HISS run on PdPtZr6 in Pm-3, No. 200 finished: theoretical bandgap = 0.0 eV
DFT (r2SCAN) run on Zn5HgTe6 in C222, No. 21 finished: formation energy per atom = -0.5 eV per atom
DFT (r2SCAN) run on Mg4Si3GeN8 in P1, No. 1 finished: theoretical lowest direct bandgap = 4.708 eV
rev-vdW-DF2 run on PtSn2Se6 in P-31m, No. 162, (0001) in-plane biaxial strain of -0.75% finished: theoretical lowest direct bandgap = 0.640 eV
HSE06+BSE run on V2CaO6 in C2/m, No. 12 finished: binding energy of the first direct exciton = 1.924 eV, energy of the first bright exciton = 2.592 eV
rVV10 run on SnZrHf2Se8 in P3m1, No. 156 finished: incompressibility = 35 GPa
r2SCANh run on CuAcSeO6 in P312, No. 149 finished: net magnetic moment μ = 0.2 μB/atom
DFT-LDA run on ZnSnS2 in R3m, No. 160 finished: hole effective mass (harmonic mean over directions) = 0.562 m0
PBEsol+D3 run on Mg4Te3Se in P63mc, No. 186 (remark: doubtful: it includes the strain energy of another functional's geometry) finished: formation energy per atom = -0.9 eV per atom
hybrid DFT (HSE06) run on Sn3InO in Pm-3m, +2% biaxial strain in the (001) plane, other dimensions held (remark: without LO-TO splitting) finished: maximum zone-center phonon frequency (no LO-TO splitting) = 83 cm-1
DFT-LDA run on zircon-type VLuO4 finished: theoretical bandgap = 2.8 eV [experiment: band gap 3.87 eV (luminescence excitation spectra)]
hybrid DFT (HSE06) run on ZnTi4C2Sb in P-6m2, No. 187 finished: theoretical bandgap = 0.0 eV